With GGA-PBEsol, we obtain for Y2Zn2Te in P-6m2 a calculated electronic band gap of 0.00 eV.
Calculations on CdGeP$_2$ chalcopyrite with BEEF-vdW yield an E$_f$ of -0.10 eV/atom. As measured, it has a formation enthalpy of -97.2 kJ/mol.
With TASK, we obtain for YScIn$_2$N$_4$ in I4/mmm, no. 139 (under 8 GPa) a calculated electronic band gap of 1.16 eV.
Calculations on Ti2N in Pmmn with r²SCAN+SOC yield an E$_f$ of -1.38 eV/atom. Experimentally, Ti2N (P42/mnm) has a formation enthalpy of -397.4 kJ/mol (handbook value quoted as experimental).
Calculations on Ag$_3$InGa$_2$O$_6$ in C2/m, no. 12 with r²SCAN+D4 (remark: doubtful) yield a directionally averaged hole effective mass (harmonic mean) of 0.728 m_0.
With r²SCAN, we obtain for antiperovskite Mn3PtN in Pm-3m (on the lattice of Mn3CuN) (remark: without LO-TO splitting) a highest phonon wavenumber at q = 0 (without LO–TO splitting) of 624 cm^-1.
Calculations on WRuIr$_2$ in I$\bar{4}$m2, no. 119 with r²SCAN (remark: without LO-TO splitting) yield a highest phonon wavenumber at q = 0 (without LO–TO splitting) of 179 cm^-1.
With optB88-vdW, we obtain for TaHf$_2$Mo$_3$Al$_2$ in C2, no. 5 (constrained to the TaNb$_2$Mo$_3$Al$_2$ lattice) an average DOS within approximately ±0.2 eV of the Fermi level of 1.056 states/eV per atom.